First-principles data

VTaSc2O8 [I-4, No. 82], -1% (001) biaxial strain; DFT-r2SCAN; average volume per atom: 10.6 Å³ per atom
face-centered cubic Ag; DFT-PBEsol; unit-cell edge length a: 4.051 Å; calculated density: 10.78 g/cm3; nearest-neighbor distance averaged over all atoms: 2.865 Å; vs experiment: a = 4.08 Å, density 10.492 g/cm³ (293 K, annealed)
L12 MnPt3 [Pm-3m], at 6 GPa; DFT-PBEsol; average volume per atom: 14.2 Å³ per atom; vs experiment: MnPt3 (Pm-3m) at ambient pressure: volume 14.80 Å³/atom (diffraction)
In4PAs2Sb [Pmm2, No. 25]; MACE-MPA-0 (machine-learned potential); bulk modulus K: 51 GPa
Sn2CoAu [P3m1, No. 156], +1% (0001) biaxial strain; DFT-PBEsol; average volume per atom: 19.2 Å³ per atom
TaCuS3 [Pnma, No. 62], +1% (001) biaxial strain; DFT-PBEsol; average volume per atom: 19.3 Å³ per atom; vs experiment: unstrained TaCuS3 (Pnma): volume 19.80 Å³/atom (diffraction)
CdGeNBi [P3m1]; PET-OMat-S (machine-learned potential); average volume per atom: 24.3 Å³ per atom
NbTaTiN3 [C2/m, No. 12]; DFT-PBE; electronic density of states near the Fermi level (within about 0.4 eV): 0.439 states/eV per atom
Zr3Si3N8 [R-3m]; BLYP; average volume per atom: 11.4 Å³ per atom
Mo2W2Ge3Si5 [Pm, No. 6]; DFT-PBEsol (remark: doubtful: the average over energy may be far from the value at the Fermi level itself, and can even change the other way); electronic density of states near the Fermi level (within about 0.4 eV): 0.169 states/eV per atom
Al3Cd [P-6m2, No. 187]; DFT-PBEsol; elastic tensor component C44: 27.00 GPa; ν_VRH: 0.354; longitudinal sound speed in the polycrystalline material: 4.855 km/s; transverse sound velocity vt of the polycrystalline aggregate: 2.306 km/s; elastic-constant Debye temperature TD: 296.8 K
defect chalcopyrite Ga2ZnS4, ε_[100] = +0.5%, uniaxial; DFT-PBEsol; average volume per atom: 20.4 Å³ per atom
LiBSe2 [P3m1], +3% biaxial strain in the (0001) plane; AM05; calculated band gap: 0.00 eV
Zn2HgPbTe4 [Cm, No. 8]; PET-OMat-S (machine-learned potential); formation energy: -0.30 eV/atom
ordered Ge0.5Si0.5O2 [C2, No. 5], ε_[001] = -1%, uniaxial; DFT (LDA) (remark: doubtful); mh* (harmonic average over directions): 4.237 m0
NbHf2O6 [P-3m1, No. 164], +1.5% (0001) biaxial strain; DFT-r2SCAN; unit-cell edge length a: 3.590 Å; unit cell dimension c: 8.573 Å; calculated density: 9.475 g/cm3; nearest-neighbor distance averaged over all atoms: 2.159 Å; shortest bond length from O to its first coordination sphere: 2.147 Å; d_max from O to its first coordination shell: 2.542 Å
Be2CaAs2 [P-3m1, No. 164], uniaxial [0001] strain of +2%, laterally clamped; PET-OMAD-S+D3(BJ) (machine-learned potential); strain energy: 3.018 meV atom⁻¹; uniaxial stress (tension positive): 2.916 GPa
NbHf2TiS8 [Cmm2, No. 35]; MACE-MPA-0 (machine-learned potential); min. optical phonon freq. at Γ (imag. as negative): 54.15 cm^-1
Bi4AsO4I [C2/m, No. 12]; DFT (LDA) (remark: doubtful: the gap is so narrow that the bands may be crossed or inverted); calculated band gap: 0.11 eV
fluorite-type CoSi2 [Fm-3m]; DFT (LDA); min. optical phonon freq. at Γ (imag. as negative): 350.9 cm^-1
ZrSiS4 [Cmmm]; DFT (LDA); electronic density of states near the Fermi level (within about 0.2 eV): 0.152 states/eV per atom
Hf2N2O [I4/mmm, No. 139]; DFT-PBEsol (remark: doubtful); effective mass of electrons: 0.31 m0
Ba2Lu2Mn4O11 [Cmmm]; DFT-r2SCAN; total magnetic moment per atom: 0.84 Bohr magnetons per atom
Ga4Te2SeS [P3m1, No. 156]; PBE+D3(BJ); formation energy: -0.44 eV/atom